## B31 RhGe, (0 0 1) surface plane, 9.7 Å film
r2SCAN results
work function: 4.6 eV

## chromium tantalum oxide (CrTaO4) (Cmmm), (1 0 0) surface plane, 6.5 Å film
vdW-DF-C09 results
work function: 5.1 eV

## platinum nickel silicide (PtNiSi2) (Pmn21), (1 0 0) surface plane, 3.5 Å film
PBEsol results
work function: 4.7 eV

## AlAs, (001) film, about 8 Å thick, with Ga for the outermost Al
PBEsol results
work function: 4.9 eV

## orthorhombic Ca2Sn, (0 0 1) surface plane, 14.4 Å film
optB88-vdW results
work function: 3.3 eV

## TaSn2SSe5, nanosheet
PBEsol results
remark: doubtful
work function: 5.7 eV

## hafnium nitride (Hf4N3) (R3m), (11-20) surface plane, 6.4 Å film
r2SCAN results
work function: 3.6 eV

## LiSbTe2 (P-421m), (1 0 0) surface plane, 3.7 Å film
PBEsol results
work function: 5.0 eV

## PdNi5, (100) film, about 8 Å thick ({110} on the underlying cubic axes)
r2SCAN results
work function: 4.2 eV

## tungsten molybdenum silicide (W2MoSi6) (C2/m), (0 0 1) surface plane, 17.9 Å film
r2SCAN results
work function: 4.0 eV

## yttrium aluminum nitride (YAl2N3) (P-3m1), (10-10) surface plane, 10.8 Å film
r2SCAN results
work function: 3.7 eV

## Fe (Fm-3m), (0 0 1) surface plane, 8.5 Å film
PBEsol results
remark: doubtful
work function: 5.0 eV
experiment: Fe (Im-3m): work function = 4.67 eV ((001) face)